Computed values

With PET-MAD-S 1.6 (machine-learned potential), we obtain for a neutral arsenic-on-niobium antisite defect (As_Nb) (site 2 of 2) in NbMoAs2 (space group P-3m1, No. 164) (32-atom simulation cell, with respect to the elemental phases) a formation energy of 3.7 eV. With hybrid DFT (HSE06), we obtain for Pb2HfTiO6 (space group Cm, No. 8) a theoretical widest gap near the Fermi level of 3.627 eV and a theoretical gap between filled and empty levels of 3.627 eV. With PBE+D3(BJ), we obtain for a free-standing 2D crystal of YBr3 (yttrium tribromide) (space group C2/m, No. 12) (1 layer thick) a mean electron effective mass of 1.20 electron masses. Calculations on an α-potassium tetrahydridoborate(110) slab (space group F-43m, No. 216) (t_film = 9.4 Å) with DFT (LDA) yield an electron affinity of 1.3 eV. Calculations on the (10-10) surface of delafossite PdCoO2 (space group R-3m) (5.0 Å film) with CHGNet 0.3.0 (machine-learned potential) yield a surface energy of 0.7 J/m². With RPBE, we obtain for a sphalerite-type cadmium(II) selenide(110) slab (t_film = 12.9 Å) (remark: doubtful: it includes the strain energy of another functional's geometry) a surface energy of 0.2 J/m². With DFT (LDA), we obtain for a (10-10) thin film of Zn (zinc metal) (roughly 12 Å in thickness, outermost Zn sites occupied by Ag) a density of states within about 0.2 eV of the Fermi level of 0.349 states/eV per atom. With EAM (force field), we obtain for Co2Ni2Cu3Pd (space group Pmm2, No. 25) a shear modulus (Hill average) of 52.56 GPa, a Young's modulus (Hill average) of 140.0 GPa, a highest zone-centre vibration of the computed cell of 288.3 cm⁻¹, an energy of mixing from CoNiCu2 and CoNiPd2 in the Pmm2 structure of 6.030 meV/atom, a Poisson's ratio (Hill average) of 0.332 and a longitudinal speed of sound in a polycrystal of 4.750 km/s. Calculations on a substitutional lutetium impurity at the yttrium site (Lu_Y) in YRu3B2 (space group P6/mmm, No. 191) (16.7% Lu substitution) with DFT (r2SCAN) yield a density of states within about 0.4 eV of the Fermi level of 0.627 states/eV per atom. With DFT-PBEsol, we obtain for a zircon-type BTaO4(100) slab (t_film = 9.3 Å) an electron affinity of 4.3 eV. With revPBE, we obtain for fcc nickel a density of states within about 0.2 eV of the Fermi level of 1.524 states/eV per atom, a mean Fermi velocity of 3.032 10⁵ m/s, a spin polarisation near the Fermi level of -78.38 % and a largest spin moment on one atom of 0.650 μB. Experiment gives Ni (Fm-3m) an ordered moment of 0.6 μB (for Ni, reduced to saturation at 0 K). With PBE+D3(BJ), we obtain for a sheet of CrSiTe3 (space group R-3) (1 layer) an ionization potential of 4.8 eV. With DFT (r2SCAN), we obtain for a substitutional ruthenium impurity at the indium site (Ru_In) (next to 3 As and 1 P) in CuPt-ordered In2PAs (sublattice concentration 1/14) a substitution energy of 1.9 eV. With DFT-PBE, we obtain for Y6TaNbO14 (space group C2/m, No. 12) (remark: doubtful: the cell and its end members may not have kept one structure) an energy of mixing from Y3TaO7 and Y3NbO7 in the Cmcm structure of 0.024 meV/atom. Calculations on an alpha-aluminium(110) slab (t_film = 7.1 Å) with SevenNet-0 (machine-learned potential) yield a surface energy of 0.7 J/m². Measurements on Al (Fm-3m) find a mean surface energy of 1.14 J/m² (at 23-32% of melting temperature, possibly oxidized surface, void annealing). With DFT-PBE, we obtain for a SrTiNi2Sb2(11-20) slab (space group R3m, No. 160) (t_film = 8.6 Å) an electron affinity of 3.5 eV.